{"formula": "WCu2Ag", "sg": "P4/mmm", "xc": "HSE06", "elastic stiffness constant C13 [GPa]": 110.4, "elastic stiffness constant C33 [GPa]": 191.8, "elastic stiffness constant C44 [GPa]": 72.71, "ν (Hill average)": 0.349, "polycrystalline longitudinal sound velocity [km s⁻¹]": 4.299, "shear sound speed (polycrystalline) [km s⁻¹]": 2.071}
{"formula": "KSbS2", "sg": "P-3m1", "xc": "HISS", "elastic stiffness constant C13 [GPa]": 22.97, "elastic stiffness constant C33 [GPa]": 81.68, "elastic stiffness constant C44 [GPa]": 20.92, "ν (Hill average)": 0.265, "polycrystalline longitudinal sound velocity [km s⁻¹]": 4.667, "shear sound speed (polycrystalline) [km s⁻¹]": 2.639}
{"formula": "Al4C2SSe", "sg": "I-4", "xc": "PBEsol", "elastic stiffness constant C13 [GPa]": 86.81, "elastic stiffness constant C33 [GPa]": 158.1, "elastic stiffness constant C44 [GPa]": 90.43, "ν (Hill average)": 0.260, "polycrystalline longitudinal sound velocity [km s⁻¹]": 7.837, "shear sound speed (polycrystalline) [km s⁻¹]": 4.467}
{"formula": "ScAl4As5", "sg": "I-4", "xc": "PBEsol", "elastic stiffness constant C13 [GPa]": 57.36, "elastic stiffness constant C33 [GPa]": 93.82, "elastic stiffness constant C44 [GPa]": 30.24, "ν (Hill average)": 0.342, "polycrystalline longitudinal sound velocity [km s⁻¹]": 5.230, "shear sound speed (polycrystalline) [km s⁻¹]": 2.563}
{"formula": "Zn2InAl3O8", "sg": "R-3m", "xc": "PBEsol", "elastic stiffness constant C13 [GPa]": 104.8, "elastic stiffness constant C33 [GPa]": 371.8, "elastic stiffness constant C44 [GPa]": 78.18, "ν (Hill average)": 0.285, "polycrystalline longitudinal sound velocity [km s⁻¹]": 7.573, "shear sound speed (polycrystalline) [km s⁻¹]": 4.152}
{"formula": "ScVN2", "sg": "R-3m", "xc": "PBEsol", "elastic stiffness constant C13 [GPa]": 159.3, "elastic stiffness constant C33 [GPa]": 522.3, "elastic stiffness constant C44 [GPa]": 208.2, "directionally averaged bare plasma frequency [eV]": 4.197, "basal-plane Drude plasma energy ħω_p [eV]": 4.562, "Drude plasma energy ħω_p along the c axis [eV]": 3.352}
{"formula": "Hf3S4Se2", "sg": "P3m1", "xc": "rVV10", "elastic stiffness constant C13 [GPa]": 11.06, "elastic stiffness constant C33 [GPa]": 42.64, "elastic stiffness constant C44 [GPa]": 10.21, "ν (Hill average)": 0.236}
{"formula": "MgZr2Cu", "sg": "P4mm", "xc": "PBEsol", "elastic stiffness constant C13 [GPa]": 65.99, "elastic stiffness constant C33 [GPa]": 120.4, "elastic stiffness constant C44 [GPa]": 52.43, "directionally averaged bare plasma frequency [eV]": 3.969, "basal-plane Drude plasma energy ħω_p [eV]": 4.042, "Drude plasma energy ħω_p along the c axis [eV]": 3.820}
{"formula": "TaIr2Ga", "sg": "I4/mmm", "xc": "PBEsol", "elastic stiffness constant C13 [GPa]": 211.0, "elastic stiffness constant C33 [GPa]": 453.3, "elastic stiffness constant C44 [GPa]": 81.36, "directionally averaged bare plasma frequency [eV]": 3.324, "basal-plane Drude plasma energy ħω_p [eV]": 2.248, "Drude plasma energy ħω_p along the c axis [eV]": 4.800}
{"formula": "NaK2Br3", "sg": "I4/mmm", "xc": "PBEsol", "elastic stiffness constant C13 [GPa]": 5.75, "elastic stiffness constant C33 [GPa]": 39.05, "elastic stiffness constant C44 [GPa]": 5.83, "ν (Hill average)": 0.273, "polycrystalline longitudinal sound velocity [km s⁻¹]": 3.123, "shear sound speed (polycrystalline) [km s⁻¹]": 1.746}
{"formula": "In2GeF4", "sg": "I4/mmm", "xc": "rVV10", "elastic stiffness constant C13 [GPa]": 17.79, "elastic stiffness constant C33 [GPa]": 33.55, "elastic stiffness constant C44 [GPa]": 15.64, "ν (Hill average)": 0.283, "polycrystalline longitudinal sound velocity [km s⁻¹]": 3.241, "shear sound speed (polycrystalline) [km s⁻¹]": 1.783}
{"formula": "trigonal barium disilicide", "observed": "BaSi2 (Pnma): longitudinal speed of sound 4.1 km/s (measured sound velocity)", "xc": "PBEsol", "elastic stiffness constant C13 [GPa]": 34.34, "elastic stiffness constant C33 [GPa]": 79.48, "elastic stiffness constant C44 [GPa]": 53.79, "ν (Hill average)": 0.220, "polycrystalline longitudinal sound velocity [km s⁻¹]": 5.030, "shear sound speed (polycrystalline) [km s⁻¹]": 3.013}
{"formula": "CaLaSe2", "sg": "P4/mmm", "xc": "PBEsol", "elastic stiffness constant C13 [GPa]": 17.69, "elastic stiffness constant C33 [GPa]": 155.2, "elastic stiffness constant C44 [GPa]": 22.34, "directionally averaged bare plasma frequency [eV]": 4.234, "basal-plane Drude plasma energy ħω_p [eV]": 4.316, "Drude plasma energy ħω_p along the c axis [eV]": 4.067}
{"formula": "Al4PAs3", "sg": "I-42m", "xc": "LDA", "elastic stiffness constant C13 [GPa]": 59.86, "elastic stiffness constant C33 [GPa]": 117.5, "elastic stiffness constant C44 [GPa]": 55.56, "ν (Hill average)": 0.271, "empirical-model Hv [GPa]": 6.449, "polycrystalline longitudinal sound velocity [km s⁻¹]": 6.262}
{"formula": "Cs2SrMgBi2", "sg": "P-4m2", "xc": "HSE12", "elastic stiffness constant C13 [GPa]": 9.78, "elastic stiffness constant C33 [GPa]": 23.46, "elastic stiffness constant C44 [GPa]": 5.91, "ν (Hill average)": 0.270, "polycrystalline longitudinal sound velocity [km s⁻¹]": 2.372, "shear sound speed (polycrystalline) [km s⁻¹]": 1.331}
{"formula": "MgBeZn2O4", "sg": "I-42m", "xc": "PBEsol", "elastic stiffness constant C13 [GPa]": 135.1, "elastic stiffness constant C33 [GPa]": 181.8, "elastic stiffness constant C44 [GPa]": 91.10, "ν (Hill average)": 0.334, "polycrystalline longitudinal sound velocity [km s⁻¹]": 7.099, "shear sound speed (polycrystalline) [km s⁻¹]": 3.543}
{"formula": "MgPt2Ga", "sg": "I4/mmm", "xc": "PBEsol", "elastic stiffness constant C13 [GPa]": 135.1, "elastic stiffness constant C33 [GPa]": 229.7, "elastic stiffness constant C44 [GPa]": 76.78, "directionally averaged bare plasma frequency [eV]": 6.867, "basal-plane Drude plasma energy ħω_p [eV]": 5.265, "Drude plasma energy ħω_p along the c axis [eV]": 9.275}
{"formula": "KYSSe", "sg": "R3m", "xc": "PBEsol", "elastic stiffness constant C13 [GPa]": 24.07, "elastic stiffness constant C33 [GPa]": 70.46, "elastic stiffness constant C44 [GPa]": 26.82, "ν (Hill average)": 0.237, "polycrystalline longitudinal sound velocity [km s⁻¹]": 4.619, "shear sound speed (polycrystalline) [km s⁻¹]": 2.711}
{"formula": "Ir2ZnGa", "sg": "P4/mmm", "xc": "HSE06", "elastic stiffness constant C13 [GPa]": 170.6, "elastic stiffness constant C33 [GPa]": 361.5, "elastic stiffness constant C44 [GPa]": 122.5, "ν (Hill average)": 0.295, "polycrystalline longitudinal sound velocity [km s⁻¹]": 4.966, "shear sound speed (polycrystalline) [km s⁻¹]": 2.678}
{"formula": "RbTlSe", "sg": "R3m", "xc": "HSE12s+SOC", "elastic stiffness constant C13 [GPa]": 11.97, "elastic stiffness constant C33 [GPa]": 23.15, "elastic stiffness constant C44 [GPa]": 9.15, "ν (Hill average)": 0.295, "polycrystalline longitudinal sound velocity [km s⁻¹]": 2.095, "shear sound speed (polycrystalline) [km s⁻¹]": 1.130}
{"formula": "SrInGa", "sg": "P3m1", "xc": "HSE06", "remark": "doubtful: it relaxed to a cell whose proportions differ from the given one's by over 8%", "elastic stiffness constant C13 [GPa]": 18.50, "elastic stiffness constant C33 [GPa]": 44.02, "elastic stiffness constant C44 [GPa]": 22.01, "ν (Hill average)": 0.213, "polycrystalline longitudinal sound velocity [km s⁻¹]": 3.795, "shear sound speed (polycrystalline) [km s⁻¹]": 2.292}
{"formula": "YZnNS", "sg": "R-3m", "xc": "rVV10", "elastic stiffness constant C13 [GPa]": 22.89, "elastic stiffness constant C33 [GPa]": 61.03, "elastic stiffness constant C44 [GPa]": 4.49, "ν (Hill average)": 0.386}
{"formula": "Cd3MgSTe3", "sg": "R3m", "xc": "PBEsol", "elastic stiffness constant C13 [GPa]": 29.81, "elastic stiffness constant C33 [GPa]": 70.61, "elastic stiffness constant C44 [GPa]": 11.23, "ν (Hill average)": 0.356, "polycrystalline longitudinal sound velocity [km s⁻¹]": 3.444, "shear sound speed (polycrystalline) [km s⁻¹]": 1.628}
{"formula": "Co2CrTe4", "sg": "P-42m", "xc": "rVV10", "remark": "not the ground state", "elastic stiffness constant C13 [GPa]": 21.38, "elastic stiffness constant C33 [GPa]": 35.43, "elastic stiffness constant C44 [GPa]": 7.87, "largest atomic spin magnetic moment [μ_B]": 0.881, "ν (Hill average)": 0.338}